We ran r²SCAN on Mg3ZnGe2Si2O12 in P1, no. 1 and found that its volume is 11 Å³/atom.

When YI3 in R-3, no. 148 is calculated with SCAN+rVV10, the volume is 43 Å³/atom. When it is measured, the volume is 42.23 Å³/atom (293 K, diffraction).